DFT results

Within PBEsol on HSE06 bands+SOC, tetragonal AlBN₂ [#115] (-1.5% uniaxial strain along [100]) is found to have a directionally averaged electron mobility at 300 K of 456.0 cm²/Vs, a longitudinal electron mobility (parallel to stress, 300 K) of 443.9 cm²/Vs, a μn (⊥ stress, avg., 300 K) of 462.1 cm²/Vs, an isotropically averaged hole mobility (T = 300 K) of 41.11 cm²/Vs, a hole mobility parallel to the applied stress at 300 K of 99.36 cm²/Vs and a mean transverse hole mobility μh (⊥ loading axis, T = 300 K) of 11.98 cm²/Vs.
Within PBEsol on HSE06 bands+SOC, hexagonal RbAgTe [#194] is found to have a directionally averaged electron mobility at 300 K of 444.5 cm²/Vs, an ab-plane electron mobility μe at T = 300 K of 571.1 cm²/Vs, an electron mobility along the c axis at 300 K of 191.4 cm²/Vs, an isotropically averaged hole mobility (T = 300 K) of 129.2 cm²/Vs, a basal-plane hole mobility at 300 K of 184.0 cm²/Vs and a mobility of holes in the c direction at 300 K of 19.78 cm²/Vs.
Within PBEsol on HSE06 bands+SOC, rhombohedral SiP [#166] is found to have a directionally averaged electron mobility at 300 K of 197.6 cm²/Vs, an ab-plane electron mobility μe at T = 300 K of 199.3 cm²/Vs, an electron mobility along the c axis at 300 K of 194.4 cm²/Vs, an electron mobility at 300 K averaged over directions in the strained plane of 199.3 cm²/Vs and a μe,⊥(300 K) along the strain-plane normal of 194.4 cm²/Vs.
Experimentally, AlN (P63mc) has an electron mobility of 426 cm²/(V s). Experimentally, AlN (wurtzite, P63mc) has a hole mobility of 14 cm²/(V s) (highest value). cubic AlN [#216] was studied in PBEsol on HSE06 bands+SOC, where its directionally averaged electron mobility at 300 K equals 626.4 cm²/Vs, its longitudinal electron mobility (parallel to stress, 300 K) equals 626.4 cm²/Vs, its μn (⊥ stress, avg., 300 K) equals 626.4 cm²/Vs, its isotropically averaged hole mobility (T = 300 K) equals 27.24 cm²/Vs, its hole mobility parallel to the applied stress at 300 K equals 27.24 cm²/Vs and its mean transverse hole mobility μh (⊥ loading axis, T = 300 K) equals 27.24 cm²/Vs.
Within PBEsol on HSE06 bands+SOC, tetragonal K₂Li₂SSe [#99] is found to have a directionally averaged electron mobility at 300 K of 67.82 cm²/Vs, an ab-plane electron mobility μe at T = 300 K of 67.51 cm²/Vs and an electron mobility along the c axis at 300 K of 68.44 cm²/Vs.
Within PBEsol on HSE06 bands+SOC, orthorhombic GaAl₂N₃ [#44] (+1.5% uniaxial strain along [001]) is found to have a directionally averaged electron mobility at 300 K of 550.2 cm²/Vs, a longitudinal electron mobility (parallel to stress, 300 K) of 636.6 cm²/Vs, a μn (⊥ stress, avg., 300 K) of 507.0 cm²/Vs, an isotropically averaged hole mobility (T = 300 K) of 47.37 cm²/Vs, a hole mobility parallel to the applied stress at 300 K of 28.08 cm²/Vs and a mean transverse hole mobility μh (⊥ loading axis, T = 300 K) of 57.02 cm²/Vs.
Within PBEsol on HSE06 bands+SOC, AuAlS2 [R-3m] is found to have a directionally averaged electron mobility at 300 K of 543.5 cm²/Vs, an ab-plane electron mobility μe at T = 300 K of 585.9 cm²/Vs, an electron mobility along the c axis at 300 K of 458.8 cm²/Vs, an isotropically averaged hole mobility (T = 300 K) of 50.68 cm²/Vs, a basal-plane hole mobility at 300 K of 49.90 cm²/Vs and a mobility of holes in the c direction at 300 K of 52.24 cm²/Vs.
rhombohedral Al₂TeSe [#160] was studied in PBEsol on HSE06 bands+SOC, where its directionally averaged electron mobility at 300 K equals 76.43 cm²/Vs, its ab-plane electron mobility μe at T = 300 K equals 90.86 cm²/Vs, its electron mobility along the c axis at 300 K equals 47.56 cm²/Vs, its isotropically averaged hole mobility (T = 300 K) equals 109.0 cm²/Vs, its basal-plane hole mobility at 300 K equals 38.30 cm²/Vs and its mobility of holes in the c direction at 300 K equals 250.5 cm²/Vs.
rhombohedral MgTe [#166] (-0.5% biaxial strain in the (0001) plane) was studied in PBEsol on HSE06 bands+SOC, where its directionally averaged electron mobility at 300 K equals 109.5 cm²/Vs, its electron mobility at 300 K averaged over directions in the strained plane equals 127.2 cm²/Vs, its μe,⊥(300 K) along the strain-plane normal equals 74.09 cm²/Vs, its isotropically averaged hole mobility (T = 300 K) equals 73.61 cm²/Vs, its mean in-plane hole mobility at 300 K (plane of strain) equals 39.85 cm²/Vs and its hole mobility perpendicular to the strained plane at 300 K equals 141.1 cm²/Vs.
Li2CaSe2 [P-3m1] was studied in PBEsol on HSE06 bands+SOC, where its directionally averaged electron mobility at 300 K equals 27.29 cm²/Vs, its ab-plane electron mobility μe at T = 300 K equals 34.09 cm²/Vs, its electron mobility along the c axis at 300 K equals 13.69 cm²/Vs, its isotropically averaged hole mobility (T = 300 K) equals 29.92 cm²/Vs, its basal-plane hole mobility at 300 K equals 32.15 cm²/Vs and its mobility of holes in the c direction at 300 K equals 25.47 cm²/Vs.
Experimentally, GaP0.5As0.5 (alloy, F-43m) has an electron mobility of 250 cm²/(V s) (single crystal, film, 1.5e+17 carriers per cm³, 300 K, epitaxial, n-type, Se, Te or Sn doped). trigonal Ga₂PAs [#156] (+0.5% biaxial strain in the (0001) plane) was studied in PBEsol on HSE06 bands+SOC, where its directionally averaged electron mobility at 300 K equals 1263 cm²/Vs, its electron mobility at 300 K averaged over directions in the strained plane equals 1715 cm²/Vs, its μe,⊥(300 K) along the strain-plane normal equals 357.4 cm²/Vs, its isotropically averaged hole mobility (T = 300 K) equals 504.4 cm²/Vs, its mean in-plane hole mobility at 300 K (plane of strain) equals 653.4 cm²/Vs and its hole mobility perpendicular to the strained plane at 300 K equals 206.5 cm²/Vs.
Within PBEsol on HSE06 bands+SOC, tetragonal CsMgAs [#129] is found to have a directionally averaged electron mobility at 300 K of 87.01 cm²/Vs, an ab-plane electron mobility μe at T = 300 K of 107.6 cm²/Vs, an electron mobility along the c axis at 300 K of 45.81 cm²/Vs, an isotropically averaged hole mobility (T = 300 K) of 25.36 cm²/Vs, a basal-plane hole mobility at 300 K of 35.84 cm²/Vs and a mobility of holes in the c direction at 300 K of 4.402 cm²/Vs.
Within PBEsol on HSE06 bands+SOC, InAl2NP2 [Imm2] (+1.5% biaxial strain in the (001) plane) is found to have a directionally averaged electron mobility at 300 K of 957.4 cm²/Vs, an electron mobility at 300 K averaged over directions in the strained plane of 838.8 cm²/Vs, a μe,⊥(300 K) along the strain-plane normal of 1194 cm²/Vs, an isotropically averaged hole mobility (T = 300 K) of 103.3 cm²/Vs, a mean in-plane hole mobility at 300 K (plane of strain) of 120.2 cm²/Vs and a hole mobility perpendicular to the strained plane at 300 K of 69.36 cm²/Vs.
rhombohedral Zn₂SSe [#160] (-1% biaxial strain in the (0001) plane) was studied in PBEsol on HSE06 bands+SOC, where its directionally averaged electron mobility at 300 K equals 531.7 cm²/Vs, its electron mobility at 300 K averaged over directions in the strained plane equals 526.7 cm²/Vs, its μe,⊥(300 K) along the strain-plane normal equals 541.7 cm²/Vs, its isotropically averaged hole mobility (T = 300 K) equals 90.27 cm²/Vs, its mean in-plane hole mobility at 300 K (plane of strain) equals 121.4 cm²/Vs and its hole mobility perpendicular to the strained plane at 300 K equals 28.00 cm²/Vs.
Experimentally, Al0.5Ga0.5N (alloy, P63mc) has an electron mobility of 74 cm²/(V s) (film, 4.4e+18 carriers per cm³, n-type, Si-In co-doped) and an electron mobility of 33.6 cm²/(V s) (film, doped, 1.4e+18 carriers per cm³, 295 K, Hall mobility, van der Pauw Hall effect). Experimentally, Al0.5Ga0.5N (alloy, wurtzite, P63mc) has a hole mobility of 2.7 cm²/(V s) (film, 2.2e+17 carriers per cm³, p-type, Mg-doped, on AlN/sapphire template). tetragonal GaAlN₂ [#129] was studied in PBEsol on HSE06 bands+SOC, where its directionally averaged electron mobility at 300 K equals 525.3 cm²/Vs, its ab-plane electron mobility μe at T = 300 K equals 559.5 cm²/Vs, its electron mobility along the c axis at 300 K equals 456.7 cm²/Vs, its electron mobility at 300 K averaged over directions in the strained plane equals 559.5 cm²/Vs, its μe,⊥(300 K) along the strain-plane normal equals 456.7 cm²/Vs and its isotropically averaged hole mobility (T = 300 K) equals 131.8 cm²/Vs.
Within PBEsol on HSE06 bands+SOC, chalcopyrite BeSiN₂ (+0.75% biaxial strain in the (100) plane) (remark: doubtful) is found to have a directionally averaged electron mobility at 300 K of 1045 cm²/Vs and an electron mobility at 300 K averaged over directions in the strained plane of 1129 cm²/Vs.
As measured, AlSb (F-43m) has an electron mobility of 200 cm²/(V s) (295 K, Hall mobility) and an electron mobility of 200 cm²/(V s) (298 K). As measured, AlSb (cubic, F-43m) has a hole mobility of 400 cm²/(V s). wurtzite AlSb was studied in PBEsol on HSE06 bands+SOC, where its directionally averaged electron mobility at 300 K equals 789.5 cm²/Vs, its ab-plane electron mobility μe at T = 300 K equals 1056 cm²/Vs, its electron mobility along the c axis at 300 K equals 255.7 cm²/Vs, its electron mobility at 300 K averaged over directions in the strained plane equals 1056 cm²/Vs, its μe,⊥(300 K) along the strain-plane normal equals 255.7 cm²/Vs and its isotropically averaged hole mobility (T = 300 K) equals 814.7 cm²/Vs.
3R-AgAlO₂ was studied in PBEsol on HSE06 bands+SOC, where its directionally averaged electron mobility at 300 K equals 102.6 cm²/Vs, its ab-plane electron mobility μe at T = 300 K equals 60.97 cm²/Vs and its electron mobility along the c axis at 300 K equals 185.9 cm²/Vs.
rhombohedral RbRhS₂ [#166] was studied in PBEsol on HSE06 bands+SOC, where its directionally averaged electron mobility at 300 K equals 127.3 cm²/Vs, its ab-plane electron mobility μe at T = 300 K equals 159.8 cm²/Vs and its electron mobility along the c axis at 300 K equals 62.42 cm²/Vs.
In experiments on unstrained Al0.5In0.5Sb (alloy, F-43m), the hole mobility is 80 cm²/(V s) (298 K). rhombohedral InAlSb₂ [#160] (+1.5% biaxial strain in the (0001) plane) was studied in PBEsol on HSE06 bands+SOC (remark: doubtful), where its directionally averaged electron mobility at 300 K equals 7720 cm²/Vs, its electron mobility at 300 K averaged over directions in the strained plane equals 8258 cm²/Vs, its μe,⊥(300 K) along the strain-plane normal equals 6645 cm²/Vs, its isotropically averaged hole mobility (T = 300 K) equals 314.8 cm²/Vs, its mean in-plane hole mobility at 300 K (plane of strain) equals 318.7 cm²/Vs and its hole mobility perpendicular to the strained plane at 300 K equals 307.2 cm²/Vs.
Within PBEsol on HSE06 bands+SOC, orthorhombic SiS2 [Ibam] (-1.5% uniaxial strain along [010]) is found to have a directionally averaged electron mobility at 300 K of 80.88 cm²/Vs, a longitudinal electron mobility (parallel to stress, 300 K) of 82.68 cm²/Vs, a μn (⊥ stress, avg., 300 K) of 79.99 cm²/Vs, an isotropically averaged hole mobility (T = 300 K) of 28.02 cm²/Vs, a hole mobility parallel to the applied stress at 300 K of 9.973 cm²/Vs and a mean transverse hole mobility μh (⊥ loading axis, T = 300 K) of 37.04 cm²/Vs.
In experiments on AlP (phase not stated), the electron mobility is 80 cm²/(V s) (300 K, maximum (intrinsic or purest) value). In experiments on AlP (zincblende, F-43m), the electron mobility is 80 cm²/(V s) (300 K, intrinsic) and the electron mobility is 80 cm²/(V s) (300 K, high purity). Within PBEsol on HSE06 bands+SOC, 2H-AlP is found to have a directionally averaged electron mobility at 300 K of 320.2 cm²/Vs, an ab-plane electron mobility μe at T = 300 K of 416.5 cm²/Vs, an electron mobility along the c axis at 300 K of 127.6 cm²/Vs, an isotropically averaged hole mobility (T = 300 K) of 106.7 cm²/Vs, a basal-plane hole mobility at 300 K of 118.4 cm²/Vs and a mobility of holes in the c direction at 300 K of 83.36 cm²/Vs.
Within PBEsol on HSE06 bands+SOC, rhombohedral ZnSiN₂ [#160] (at 5 GPa) is found to have a directionally averaged electron mobility at 300 K of 568.1 cm²/Vs, an ab-plane electron mobility μe at T = 300 K of 656.2 cm²/Vs, an electron mobility along the c axis at 300 K of 391.9 cm²/Vs, an isotropically averaged hole mobility (T = 300 K) of 56.26 cm²/Vs and a basal-plane hole mobility at 300 K of 77.82 cm²/Vs.
Within PBEsol on HSE06 bands+SOC, RbBe4As3 [P4/mmm] is found to have a directionally averaged electron mobility at 300 K of 117.0 cm²/Vs, an ab-plane electron mobility μe at T = 300 K of 143.9 cm²/Vs, an electron mobility along the c axis at 300 K of 63.15 cm²/Vs, an isotropically averaged hole mobility (T = 300 K) of 86.14 cm²/Vs, a basal-plane hole mobility at 300 K of 124.2 cm²/Vs and a mobility of holes in the c direction at 300 K of 10.09 cm²/Vs.
Experiment gives unstrained AlAs (F-43m) an electron mobility of 294 cm²/(V s) (295 K, Hall mobility). Experiment gives unstrained AlAs (zincblende, F-43m) a hole mobility of 200 cm²/(V s) (300 K, intrinsic). Within PBEsol on HSE06 bands+SOC, zinc-blende AlAs (+2.4% shear strain between [001] and [110]) is found to have a directionally averaged electron mobility at 300 K of 456.7 cm²/Vs and an isotropically averaged hole mobility (T = 300 K) of 321.3 cm²/Vs.
Within PBEsol on HSE06 bands+SOC, cubic Sr₂Sn [#225] is found to have a directionally averaged electron mobility at 300 K of 70.21 cm²/Vs and an isotropically averaged hole mobility (T = 300 K) of 14.13 cm²/Vs.
tetragonal Si₅Sn [#119] was studied in PBEsol on HSE06 bands+SOC (remark: doubtful), where its directionally averaged electron mobility at 300 K equals 800.2 cm²/Vs, its ab-plane electron mobility μe at T = 300 K equals 1152 cm²/Vs, its electron mobility along the c axis at 300 K equals 96.95 cm²/Vs, its isotropically averaged hole mobility (T = 300 K) equals 4186 cm²/Vs and its mobility of holes in the c direction at 300 K equals 3902 cm²/Vs.
Within PBEsol on HSE06 bands+SOC, Zr2N2S [P-3m1] is found to have a directionally averaged electron mobility at 300 K of 199.2 cm²/Vs, an ab-plane electron mobility μe at T = 300 K of 238.3 cm²/Vs, an electron mobility along the c axis at 300 K of 121.0 cm²/Vs, a longitudinal electron mobility (parallel to stress, 300 K) of 121.0 cm²/Vs, a μn (⊥ stress, avg., 300 K) of 238.3 cm²/Vs and an isotropically averaged hole mobility (T = 300 K) of 195.0 cm²/Vs.
Experimentally, SnS (Pnma) has an electron mobility of 8.3 cm²/(V s) (polycrystal, n-type, grain-boundary scattering present). Experimentally, unstrained SnS (Pnma) has a hole mobility of 90 cm²/(V s) (295 K). Within PBEsol on HSE06 bands+SOC, orthorhombic SnS [#62] (-1.2% uniaxial strain along [001]) (remark: doubtful: it relaxed to a cell whose proportions differ from the given one's by over 8%) is found to have a directionally averaged electron mobility at 300 K of 222.0 cm²/Vs, a longitudinal electron mobility (parallel to stress, 300 K) of 229.9 cm²/Vs, a μn (⊥ stress, avg., 300 K) of 218.1 cm²/Vs, an isotropically averaged hole mobility (T = 300 K) of 44.94 cm²/Vs, a hole mobility parallel to the applied stress at 300 K of 62.30 cm²/Vs and a mean transverse hole mobility μh (⊥ loading axis, T = 300 K) of 36.25 cm²/Vs.
B2PAs [I-42d] (+0.8% biaxial strain in the (100) plane) was studied in PBEsol on HSE06 bands+SOC, where its directionally averaged electron mobility at 300 K equals 1926 cm²/Vs, its electron mobility at 300 K averaged over directions in the strained plane equals 2666 cm²/Vs, its μe,⊥(300 K) along the strain-plane normal equals 446.8 cm²/Vs, its isotropically averaged hole mobility (T = 300 K) equals 2561 cm²/Vs, its mean in-plane hole mobility at 300 K (plane of strain) equals 2770 cm²/Vs and its hole mobility perpendicular to the strained plane at 300 K equals 2143 cm²/Vs.
Experimentally, InGaZnO4 (amorphous) has an electron mobility of 2.5 cm²/(V s) (Hall mobility, low-quality film (low laser fluence), as deposited, 3-5e19 carriers per cm3). Within PBEsol on HSE06 bands+SOC, InGaZnO4 [R3m] (-0.5% biaxial strain in the (10-10) plane) is found to have a directionally averaged electron mobility at 300 K of 328.2 cm²/Vs, an electron mobility at 300 K averaged over directions in the strained plane of 317.5 cm²/Vs and a μe,⊥(300 K) along the strain-plane normal of 349.5 cm²/Vs.
AlSiP [P3m1] (-3% uniaxial strain along [0001]) was studied in PBEsol on HSE06 bands+SOC, where its directionally averaged electron mobility at 300 K equals 489.9 cm²/Vs, its longitudinal electron mobility (parallel to stress, 300 K) equals 305.0 cm²/Vs and its μn (⊥ stress, avg., 300 K) equals 582.4 cm²/Vs.